When chalcopyrite-type zinc germanium phosphide (+1% [110] uniaxial strain) is calculated with PET-OMAD-S (machine-learned potential), the volume per atom is 19.8 Å3/atom. Measurements on unstrained ZnGeP2 (I-42d) find a volume of 20.05 Å³/atom (diffraction).
When Ba4SbO6 (No. 167) is calculated with hybrid DFT (HSE06), the volume per atom is 18.6 Å3/atom.
When Ge5Si5C2 (No. 8) (+1.6% [010] uniaxial strain) is calculated with DFT (PBEsol), the volume per atom is 17.7 Å3/atom.
We ran r2SCAN+D3(BJ) on C6H6In2F2Se4 (No. 2) (at a pressure of 1 GPa) and found that its volume per atom is 15.4 Å3/atom.